DFT results

When CaTa₂F₁₂ (space group R-3, #148) is calculated with HSE06, the theoretical band gap is 8.8 eV. We ran HSE06 on NaLi3TiTeSe3 (space group Pnma) and found that its theoretical band gap is 2.7 eV. When Co5Si3 (space group Pbam) is calculated with r²SCAN, the theoretical band gap is 0.0 eV. When CdIn₂SiN₄ (space group Pmn2₁, #31) is calculated with DD-RSH-CAM with spin-orbit coupling, the theoretical band gap is 2.1 eV. When PtSiSb (space group Pbca, #61) is calculated with r²SCAN, the theoretical band gap is 0.2 eV. When LaReBeB₃ (space group Cmmm, #65) is calculated with r²SCAN, the theoretical band gap is 0.0 eV. We ran HSE06 on magnesium tantalate (space group P-31m, #162) and found that its theoretical band gap is 5.2 eV. Measurements on MgTa2O6 (P42/mnm) find a band gap of 4.28 eV (absorption edge in optical transmission). We ran HSE06 on half-Heusler hafnium nickel tin and found that its theoretical band gap is 0.5 eV. Experiment gives it a band gap of 0.22 eV (half-Heusler, approximate, undoped). We ran r²SCAN+rVV10 on Sr₂RuSi (space group R3m, #160) and found that its theoretical band gap is 0.0 eV. We ran HSE06 on grossite calcium dialuminate and found that its theoretical band gap is 5.9 eV. When TlBa₂TaO₆ (space group R-3, #148) is calculated with HSE06, the theoretical band gap is 3.8 eV. When barium cyanamide (space group Pa-3, #205) is calculated with HSE06, the theoretical band gap is 5.2 eV. When rubidium ditungstate (space group P-1, #2) is calculated with HSE06, the theoretical band gap is 5.4 eV. We ran HSE06 on RbKSn2O3 (space group R-3m) and found that its theoretical band gap is 1.6 eV. When MgCd2Te3 (space group Imm2) is calculated with HSE06, the theoretical band gap is 2.1 eV. When KCa₂Y₂Os₆Si₆ (space group I4/mmm, #139) is calculated with r²SCAN, the theoretical band gap is 0.0 eV. We ran r²SCAN+rVV10 on Zn₄GeTe₅ (space group P3m1, #156) and found that its theoretical band gap is 1.3 eV. When silver tetrachloropalladate (space group Pbca, #61) is calculated with G0W0 with spin-orbit coupling, the theoretical band gap is 2.7 eV. When Hg30Be8SnTcSe40 (space group P1) is calculated with HSE06, the theoretical band gap is 0.5 eV. When Ni3Si (space group P63/mmc) is calculated with r²SCAN, the theoretical band gap is 0.0 eV. In the lab, Ni3Si (Pm-3m) shows a band gap of 0 eV (metallic, no gap). We ran r²SCANh on Li₄Mg₂GeSi₃Te₄S₈ (space group P1, #1) and found that its theoretical band gap is 2.7 eV. When Ac6Sb5F3 (space group P2/c) is calculated with G0W0 with spin-orbit coupling, the theoretical band gap is 0.2 eV. We ran DD-r²SCANH with spin-orbit coupling on Na₂Lu₄Si₉ON₁₆ (space group Cm, #8) and found that its theoretical band gap is 4.5 eV. We ran HSE06 on ZnMoN₂ (space group P6₃/mmc, #194) and found that its theoretical band gap is 1.0 eV. When Hf₂Ti₂N₃ (space group C2/m, #12) is calculated with r²SCAN, the theoretical band gap is 0.0 eV. We ran HSE06 on CsNaLi₆Si₈O₂₀ (space group P-1, #2) and found that its theoretical band gap is 6.0 eV. We ran r²SCAN0 on K₄Ta₂Se₉ (space group P-1, #2) and found that its theoretical band gap is 3.2 eV. We ran G0W0 with spin-orbit coupling on Ag2GaAlTe4 (space group I-4) and found that its theoretical band gap is 1.6 eV. When Sc₆Nb₃C₈ (space group P1, #1) is calculated with r²SCAN, the theoretical band gap is 0.0 eV. When LiSi₂BO₆ (space group C2, #5) is calculated with HSE06, the theoretical band gap is 7.8 eV. When Sr3Ge2As4 (space group C2/c) is calculated with HSE06, the theoretical band gap is 1.3 eV. When Lu₇GeNb₇WO₃₂ (space group P1, #1) is calculated with r²SCAN, the theoretical band gap is 1.9 eV.